Simulation summary

- HfPtS4 (space group P2/m, no. 10): SevenNet-0+D3(BJ) (machine-learned potential) V/N 19 Å³ per atom
- cubic RbMnF3: MACE-MPA-0 (machine-learned potential) V/N 16 Å³ per atom
- ordered Ga0.5Al0.5N (space group Pmc21, no. 26): DFT-PBE V/N 11 Å³ per atom
- AlB2-type NbB2: DFT-PBE V/N 9 Å³ per atom
- Ti3TaAl8 (space group Imm2, no. 44): DFT-PBEsol V/N 16 Å³ per atom
- GeTiO4 (space group P-421m), -1.6% biaxial strain in the (001) plane: rigid-ion Morse (force field) V/N 10 Å³ per atom
- Sr2TaHfO6 (space group P4/mmm), at 5 GPa: DFT (LDA) V/N 13 Å³ per atom
- CsCl-type RuAl: DFT (LDA) V/N 13 Å³ per atom; vs experiment: volume 13.39 Å³/atom (diffraction)
- AlB7As8 (space group P-6m2, no. 187): PBE+D3(BJ) V/N 18 Å³ per atom
- InAlB2As4 (space group R3m, no. 160): PET-MAD-S 1.6 (machine-learned potential) V/N 19 Å³ per atom
- CoFe (space group Cmmm, no. 65): DFT (LDA) V/N 10 Å³ per atom; vs experiment: CoFe (Pm-3m): volume 11.66 Å³/atom (diffraction)
- Sc3AlN4 (space group R-3m): SevenNet-0 (machine-learned potential) V/N 11 Å³ per atom
- Ga3P2Sb (space group I-4m2, no. 119), -4.5% (110) biaxial strain: PET-MAD-S 1.6+D3(BJ) (machine-learned potential) V/N 21 Å³ per atom
- SrCaHfNbO6 (space group I-4, no. 82): DFT-PBEsol V/N 13 Å³ per atom
- Be3ZnSSe3 (space group R3m, no. 160): DFT-PBE V/N 18 Å³ per atom
- In2GaAlSe6 (space group P-6m2, no. 187): PW91 V/N 25 Å³ per atom
- SnS2 (space group P42/mnm, no. 136): DFT-PBEsol V/N 23 Å³ per atom
- sphalerite ZnTe: DFT-r2SCAN V/N 29 Å³ per atom; vs experiment: volume 28.08 Å³/atom (diffraction)
- ordered W0.5Mo0.5Te2 (space group P-6m2, no. 187), -1% (0001) biaxial strain: DFT (LDA) V/N 23 Å³ per atom
- Au2CdGeSe4 (space group I-42m, no. 121): DFT-r2SCAN V/N 26 Å³ per atom
- PbZrO3 (space group Amm2, no. 38): SevenNet-0 (machine-learned potential) V/N 15 Å³ per atom; vs experiment: volume 14.36 Å³/atom (diffraction)
- ordered W0.125Mo0.875N (space group P-6m2, no. 187), under uniaxial strain of -2% in the [1-100] direction: MACE-MPA-0 (machine-learned potential) V/N 10 Å³ per atom
- As4N3F3 (space group C2/m): DFT-PBEsol V/N 13 Å³ per atom
- HfTi3VN5 (space group Cm, no. 8): GFN1-xTB (tight binding) V/N 9 Å³ per atom
- Ni3Fe (space group R-3m, no. 166): PET-OMat-S (machine-learned potential) V/N 11 Å³ per atom; vs experiment: Ni3Fe (Pm-3m): volume 11.14 Å³/atom (diffraction)
- SrPbRu2O6 (space group I-42m, no. 121), +2.4% (100) biaxial strain: MACE-MPA-0 (machine-learned potential) V/N 13 Å³ per atom
- B2 ZnPd: DFT-r2SCAN V/N 14 Å³ per atom; vs experiment: ZnPd (P4/mmm): volume 14.06 Å³/atom (diffraction)
- Ag4Te3 (space group R-3m, no. 166): PET-OMat-S (machine-learned potential) V/N 25 Å³ per atom
- WMo3S6Se2 (space group Pm, no. 6), under uniaxial strain of +0.5% in the [010] direction: PBE+D3(BJ) V/N 18 Å³ per atom
- In2GaSb2Bi (space group Imm2), -3% uniaxial strain along [001]: DFT (LDA) V/N 33 Å³ per atom
- Ti3WIrCu5 (space group Amm2, no. 38), under an applied pressure of 8 GPa: DFT-PBEsol V/N 13 Å³ per atom
- AuCuBrI (space group P3m1, no. 156): PBE+D3(BJ) V/N 26 Å³ per atom